vdW-DF-cx run on Br2 H1 K1(112̄0) surface (space group P6₃/mmc, hexagonal), slab thickness = 10.2 Å finished: calculated band gap = 4.9 eV
HISS run on Sr2MgMoO6 (space group P-1), Se substituting for O (site 1 of 3), 1 in 18 finished: calculated largest eigenvalue gap in the neighborhood of the Fermi level = 2.866 eV, calculated E_LUMO − E_HOMO = 2.866 eV; vs observed: undoped Sr2MgMoO6 (P-1): optical gap = 2.7 eV (at room temperature, from the onset of optical absorption)